We ran vdW-DF2 on a two-dimensional (2D) nanosheet of TiSnSe4 (fixed HfSnSe4 cell) and found that its electron work function is 6.19 eV.
When ordered Mo0.5W0.5Te2 (C2/m, no. 12) ([010] axis strained uniaxially by +3.6%) is calculated with rev-vdW-DF2 (remark: doubtful), the effective mass of electrons is 0.54 m0.
When 4H-SnSe2 (under biaxial strain of -1.5% in the (0001) plane) is calculated with PBE+D3(BJ), the strain-induced change in total energy is 4.400 meV per atom and the average in-plane stress (σ_xx + σ_yy)/2 (tensile > 0) is -1.873 GPa.
When ordered Ge0.75Si0.25 (P-3m1, no. 164) ([0001] axis strained uniaxially by +0.8%) is calculated with HSE06 hybrid DFT, the calculated minimum vertical band gap is 0.912 eV.
In the lab, unstrained LaAlO3 (phase not stated) shows a band gap of 5.8 eV. When cubic perovskite LaAlO3 (under biaxial strain of +1% in the (001) plane) is calculated with GW (G0W0@PBE), the calculated bandgap is 4.59 eV.
Measurements on NbP (I41md) find a bulk modulus of 207 GPa (synchrotron XRD in a diamond anvil cell). When NbP (I41md, no. 109) is calculated with PBE+D3(BJ)-ATM, the K_0 is 200 GPa.
When Ge3C (P-4m2, no. 115) is calculated with DFT (PBE), the cell volume per atom is 17.6 A^3/atom.
When In2Al3P2As3 (R3m, no. 160) (under 4 GPa) is calculated with r2SCAN meta-GGA, the relative volume change is -4.842 %.
In experiments on VN (B1, Fm-3m), the formation enthalpy is -217.3 kJ/mol. When WC-type VN is calculated with WC (remark: doubtful: it includes the strain energy of another functional's geometry), the enthalpy of formation is -1.30 eV atom⁻¹.
We ran PBE+U on Na2CrSiO5 (Pmmn, no. 59) and found that its max. atomic spin moment m_s is 2.110 Bohr magnetons.
We ran optB88-vdW on Sr2TiRuO6 (P4/mmm, no. 123) (under 6 GPa) (remark: doubtful) and found that its spin polarisation near the Fermi level is 19.41 % and its max. atomic spin moment m_s is 0.396 Bohr magnetons.
When NiCo2Se4 (Fd-3m, no. 227) is calculated with MS2 (remark: doubtful: it includes the strain energy of another functional's geometry), the enthalpy of formation is -0.44 eV atom⁻¹.
We ran MACE-MPA-0 (machine-learned potential) on ordered Hf0.6Ti0.4N (R-3m, no. 166) (under biaxial strain of -2.4% in the (0001) plane) and found that its cell volume per atom is 10.6 A^3/atom.
We ran HSE06 hybrid DFT on K2ZrO3 (Pnma, no. 62) and found that its calculated bandgap is 5.25 eV.
When SnSi5Ge6 (C2, no. 5) ([010] axis strained uniaxially by +2%) is calculated with DFT (PBE), the direction-averaged hole mass m_h (harmonic mean) is 0.090 m0, the strain-induced change in total energy is 2.824 meV per atom and the uniaxial stress (+ tensile, − compressive) is 1.968 GPa.
We ran DFT (PBEsol) on Mo3IrCuAl3 (P3m1, no. 156) (under biaxial strain of -2% in the (0001) plane) and found that its electronic density of states near the Fermi level (within about 0.2 eV) is 0.570 states/eV per atom, its strain-induced change in total energy is 13.97 meV per atom and its average in-plane stress (σ_xx + σ_yy)/2 (tensile > 0) is -7.373 GPa.
When ordered MoS1.5Se0.5 (P3m1, no. 156) (uniaxially strained by +3.6% along [11-20], zero transverse strain) is calculated with DFT (PBE), the calculated minimum vertical band gap is 1.091 eV.
When La3Ir8Ni (P63/mmc, no. 194) is calculated with DFT (PBE), the total magnetic moment per atom is 0.00 μB/atom.
When ZnTlGaO4 (R3m, no. 160) ([11-20] axis strained uniaxially by -1%) is calculated with DFT (PBE), the strain-induced change in total energy is 0.481 meV per atom and the uniaxial stress (+ tensile, − compressive) is -1.194 GPa.
As measured, unstrained BeSe (zincblende, F-43m) has a smallest direct gap of 5.5 eV (direct gap at zone centre). When zincblende BeSe ([111] axis strained uniaxially by -3.6%) is calculated with PBE+SOC, the calculated minimum vertical band gap is 4.099 eV.
When a two-dimensional (2D) nanosheet of TiSn3S7Se is calculated with HSE03, the calculated minimum vertical band gap is 1.084 eV.
When Sc2InGaN4 (P21/m, no. 11) (under biaxial strain of -1.6% in the (001) plane) is calculated with PBE0, the calculated bandgap is 3.24 eV.
We ran r2SCAN meta-GGA on Ba2InNbO6 (P4/mmm, no. 123) (under biaxial strain of +3% in the (001) plane) and found that its direction-averaged hole mass m_h (harmonic mean) is 0.685 m0.
We ran DFT (PBEsol) on VSiC2 (P63mc, no. 186) and found that its lowest optical phonon frequency at Γ (imaginary shown as negative) is 107.3 1/cm.
When ordered In0.25Al0.75P (P3m1, no. 156) (under biaxial strain of +3% in the (11-20) plane) is calculated with GFN1-xTB (tight binding), the cell volume per atom is 23.6 A^3/atom.
We ran DFT-LDA on GeSi3O8 (C2/m) (-1% uniaxial strain along [001]) and found that its calculated bandgap is 4.16 eV.
Experimentally, SiO2 (P3221) has a band gap of 8.9 eV (hexagonal, direct). When alpha-quartz SiO2 (P3221, no. 154) is calculated with mBJ, the calculated bandgap is 8.10 eV.
When MgZn3O4 (Cm) (Cm order with 46% unlike pairs) is calculated with DFT (PBEsol), the energy per atom referenced to the Cm-ordered phase with 42% unlike pairs is -0.660 meV per atom.
We ran DFT (PBEsol) on ordered Sc0.5In0.5N (R-3m, no. 166) (under 8 GPa) (remark: without LO-TO splitting) and found that its highest Γ-point phonon frequency is 610 1/cm.
When CaCu2S2 (I4/mmm, no. 139) is calculated with AM05, the arithmetic mean of the Voigt and Reuss shear moduli is 19.71 GPa, the VRH-averaged elastic modulus E is 54.80 GPa, the elastic constant C11 is 153.5 GPa, the elastic constant C12 is 35.97 GPa and the elastic constant C13 is 53.21 GPa.
When Pd2Si (Fm-3m, no. 225) (under biaxial strain of +0.5% in the (001) plane) is calculated with DFT (PBE) (remark: without LO-TO splitting), the highest Γ-point phonon frequency is 309 1/cm.
When Ta2Si (I4/mcm, no. 140) (under biaxial strain of -1% in the (100) plane) is calculated with DFT-LDA (remark: without LO-TO splitting), the highest Γ-point phonon frequency is 457 1/cm.